Computed values

- Heusler GeLiPd2 (space group Fm-3m): AM05 V/N 13.4 Å^3/atom
- Au, [001] axis strained uniaxially by -0.8%: EAM (force field) V/N 16.8 Å^3/atom; vs experiment: unstrained Au (Fm-3m): volume 16.96 Å³/atom (diffraction)
- S2Se2SnZr (space group Pm), biaxially strained by +1.2% in the (100) plane: DFT (LDA) V/N 23.5 Å^3/atom
- AlGa2O6Sc (space group R3), biaxially strained by -1% in the (0001) plane: DFT-PBEsol V/N 9.7 Å^3/atom
- GeO8SiZr2 (space group P-4m2), biaxially strained by -1.5% in the (100) plane: DFT-PBEsol V/N 24.2 Å^3/atom
- BaBiHfNaO6 (space group F-43m), [110] axis strained uniaxially by -0.75%: CHGNet 0.3.0 (machine-learned potential) V/N 14.8 Å^3/atom
- ordered Al0.75In0.25As (space group P-43m), [110] axis strained uniaxially by +0.5%: DFT-r2SCAN V/N 24.2 Å^3/atom
- CoIn2Ni (space group P4/mmm), biaxially strained by -1.6% in the (001) plane: MACE-MPA-0 (machine-learned potential) V/N 15.3 Å^3/atom
- Al2Ni (space group P-3m1): DFT-PBEsol V/N 13.5 Å^3/atom
- ordered In0.4Ga0.6P (space group R3m): GFN1-xTB (tight binding) V/N 23.7 Å^3/atom
- rutile GeO2, biaxially strained by -1% in the (001) plane: PBE+D3(BJ)-ATM V/N 9.5 Å^3/atom; vs experiment: unstrained GeO2 (P42/mnm): volume 9.26 Å³/atom (diffraction)
- Zn2SeTe (space group Pmc21): MACE-MPA-0 (machine-learned potential) V/N 26.7 Å^3/atom
- HfN3Zr2 (space group Immm), biaxially strained by +1% in the (100) plane: PET-OMat-S (machine-learned potential) V/N 12.1 Å^3/atom
- Ni2O4Si spinel: PET-OMat-S (machine-learned potential) V/N 9.6 Å^3/atom; vs experiment: volume 9.30 Å³/atom (296 K, diffraction)
- AgMo2Pt (space group Pmm2), [001] axis strained uniaxially by +1%: EAM (force field) V/N 16.7 Å^3/atom
- Cd2S2SeZn (space group I-4m2), biaxially strained by +1% in the (001) plane: PET-OMat-S (machine-learned potential) V/N 25.3 Å^3/atom